First-principles data

Within r2SCAN, CsPbCl3 (cesium lead chloride) (space group No. 160) (+1% biaxial (0001) strain at constant perpendicular cell length) is found to have a calculated Eg^dir of 2.395 eV.

Within PBEsol, spinel Y2CdS4 (space group No. 227) (-0.5% (001) biaxial strain) is found to have a cell volume per atom of 24.5 Å3/atom.

SbSI (space group Pnma) (started as Pna21) was studied in PBE+D3(BJ), where its enthalpy of formation equals -0.54 eV per atom. As measured, SbSI (phase not stated) has a formation enthalpy of -25.4 kcal/mol (vapour pressure measurement).

ErVO3 (space group No. 221) was studied in PET-OMat-S (machine-learned potential), where its GH equals 56.93 GPa, its VRH Young's modulus equals 154.5 GPa, its elastic stiffness c11 equals 281.9 GPa, its elastic stiffness c12 equals 129.0 GPa, its elastic stiffness c44 equals 46.65 GPa and its ν_VRH equals 0.357.

In3GaSe3S (space group P3m1) was studied in PBE, where its hole effective mass (harmonic mean over directions) equals 0.156 m_e.

MoO3 (molybdenum trioxide) (space group No. 221) was studied in r2SCAN, where its cell volume per atom equals 13.6 Å3/atom. Experimentally, MoO3 (Pnma) has a volume of 12.69 Å³/atom (diffraction).

Within PBE+D3(BJ), InNbS4 (space group P-6m2) (+1% uniaxial strain along [11-20]) is found to have a cell volume per atom of 20.1 Å3/atom.

BaSrHfZrO6 (space group No. 129) (shear strain of +3% between the [001] and [110] directions) was studied in PBEsol (remark: doubtful), where its hole effective mass (harmonic mean over directions) equals 1.237 m_e.